compound; symmetry; method; result; observed
A15 trivanadium silicide; Pm-3n, #223; PET-OMat (a learned potential that was trained on PBE), at its own relaxed structure and not DFT's; volume 13.0 Å³ per atom; volume 13.30 Å³/atom (diffraction)
hcp ruthenium; P63/mmc, #194; revPBE; "elastic constant C33 620 GPa; elastic constant C44 180 GPa; elastic constant C66 187 GPa"; C33 624.2 GPa (hcp, single crystal, 298 K, adiabatic), C44 189.1 GPa, C66 187.4 GPa (hexagonal, single crystal, 298 K)